Calculated properties

We ran HSE06 hybrid DFT on RbK₂TbCl₆ (R3, #146) (remark: 4f levels left out) and found that its calculated E_gap is 6.62 eV.
When TiNb₃ (Cmcm, #63) is calculated with r2SCAN meta-GGA, the cell volume per atom is 17.8 Å³/atom.
We ran r2SCAN meta-GGA on Zn₃SeS₂ (Pmn2₁, #31) and found that its r2SCAN high-frequency relative permittivity is 5.77.
We ran r2SCAN meta-GGA on YB₆ (yttrium hexaboride) (P4/mmm, #123) and found that its net magnetization is 0.00 μB/atom.
We ran r2SCAN+rVV10 on Ni2HfTe2 (P-3m1) and found that its net magnetization is 0.00 μB/atom.
When A-site-ordered perovskite CaCu₃Mn₄O₁₂ is calculated with r2SCAN+U, harmonic, the softest zone-centre optic mode frequency (r²SCAN+U, negative when imaginary) is 146 cm⁻¹, the r2SCAN+U maximum zone-center phonon frequency without the nonanalytic correction is 680 cm⁻¹, the lowest phonon frequency at cell-doubling wave vectors (r2SCAN+U, negative if imaginary) is 132 cm⁻¹, the r2SCAN+U most negative phonon frequency (0 if no imaginary modes) is 0 cm⁻¹, the upper limit of the r²SCAN+U phonon spectrum is 707 cm⁻¹ and the average phonon frequency (r2SCAN+U) is 384 cm⁻¹.
When AgSn₄Te₄I (P3m1, #156) is calculated with r2SCAN+rVV10, the net magnetization is 0.00 μB/atom.
When double perovskite strontium magnesium molybdate (I4/m, #87) is calculated with HSE06 hybrid DFT, the calculated lowest direct bandgap is 3.56 eV. As measured, it has a band gap of 2.7 eV (powder, diffuse reflectance).
When HIO₃ (iodic acid) (P2₁2₁2₁, #19) is calculated with HSE06 with spin-orbit coupling, the HSE06+SOC band gap indirectness (E_dir − E_g) is 0.09 eV and the valley splitting Δ_v of the valence band edge at the HSE06 level is 31 meV.
When MgTe₃ (Im-3m, #229) is calculated with r2SCAN+rVV10, from the optical spectrum, the free-carrier plasma frequency ω_p is 8.13 eV.
We ran r2SCAN meta-GGA on ordered AgBr₀.₅Cl₀.₅ (R-3m, #166) and found that its m*_DOS,e is 0.25 m_0, its electron effective mass in the lightest direction is 0.25 m_0, its m*_e along the heaviest axis is 0.25 m_0, its interband spacing to the next-higher band at the electron band edge is 3.07 eV, its m*_DOS,h is 3.30 m_0 and its m_h* along the lightest direction is 0.65 m_0.
We ran r2SCAN meta-GGA on NaCl (sodium chloride) (P6₃/mmc, #194) and found that its cell volume per atom is 26.9 Å³/atom. When NaCl (Fm-3m) is measured, the volume is 21.99 Å³/atom (293 K, diffraction).
When Ba₂CuS₂Cl₂ (I4/mmm, #139) is calculated with r2SCAN+rVV10, the heat of formation is -2.05 eV per atom.
We ran HSE06 hybrid DFT on Y₂CCl₃ (C2/m, #12) and found that its calculated E_gap is 0.74 eV.
We ran r2SCAN meta-GGA on Y2Ni2Sn (Immm) and found that its ρ is 6.93 g/cm³, its formation energy with respect to competing phases is 19 meV atom⁻¹, its energy of cohesion is 4.75 eV per atom and its N(E_F) is 0.67 per eV per atom.
When Cs₃Na₂TaO₅ (Cc, #9) is calculated with r2SCAN meta-GGA, the net magnetization is 0.00 μB/atom.
We ran DFT (PBEsol) on LaIrGe (I4₁md, #109) and found that its logarithmically averaged phonon energy ħω_log is 7.6 meV, its defect-free London length λ_L is 109 nm, its intrinsic coherence length ξ_0 is 128 nm, its superconducting gap variation over the Fermi surface is 66 % and its λ⟨ω²⟩ is 69 meV².
When SnICl (Pnma, #62) is calculated with rev-vdW-DF2, the heat of formation is -0.84 eV per atom.
We ran linear response in PBEsol on Ra₂CuZn (R3m, #160) and found that its electron-phonon coupling constant λ is 0.31.
When Ca₂MgN₂ (Cmc2₁, #36) is calculated with r2SCAN meta-GGA, the static dielectric constant κ is 17.8.
We ran r2SCAN meta-GGA on KNa2Nb2O4 (R-3m) and found that its heat of formation is -2.07 eV per atom.
We ran r2SCAN+rVV10 on NaBiZn₂Te₄ (P-3m1, #164) and found that its ρ is 5.93 g/cm³, its formation energy with respect to competing phases is 63 meV atom⁻¹ and its energy of cohesion is 2.66 eV per atom.
When Rb₄LiGaO₄ (I222, #23) is calculated with HSE06 hybrid DFT, the calculated E_gap is 4.29 eV.
When ordered CuI₀.₅Cl₀.₅ (P-3m1, #164) is calculated with r2SCAN+rVV10, the ρ is 5.41 g/cm³, the formation energy with respect to competing phases is 70 meV atom⁻¹ and the energy of cohesion is 3.10 eV per atom.
We ran r2SCAN+rVV10 on Cd₃(BO₃)₂ (cadmium orthoborate) (R-3c, #167) and found that its calculated lowest direct bandgap is 2.42 eV.
When RbTlH2S2 (I4/m) is calculated with HSE06 hybrid DFT, the calculated E_gap is 3.00 eV.
We ran r2SCAN meta-GGA on Li2MgH4 (I4/mmm) and found that its net magnetization is 0.00 μB/atom.
When Rb₂Tl₂I₅Br₃ (P4mm, #99) is calculated with r2SCAN meta-GGA, the cell volume per atom is 44.0 Å³/atom.
When CdSiSe₂S (C222₁, #20) is calculated with r2SCAN meta-GGA, the binding energy E_B of the indirect exciton screened by both electronic and ionic polarisation is 0.0559 eV, the ground-state exciton binding energy including lattice screening is 0.0559 eV, the radius a_X of the lowest-lying exciton (lattice polarisation included) is 15.7 Å, the relative lowering of the ground-state exciton binding energy by lattice polarization is 42 % and the energy below which phonons contribute 90% of the ionic screening is 60 meV.
We ran r2SCAN+rVV10 on BaSiO₃ (barium metasilicate) (Cmc2₁, #36) and found that its heat of formation is -3.27 eV per atom. Experimentally, BaSiO3 (P212121) has a formation enthalpy of -1623.6 kJ/mol (298 K).
When CsScF₄ (P4/mmm, #123) is calculated with r2SCAN meta-GGA, the calculated lowest direct bandgap is 6.61 eV.
We ran r2SCAN+rVV10 on K₂TlAs₅S₉ (P1, #1) and found that its heat of formation is -0.46 eV per atom.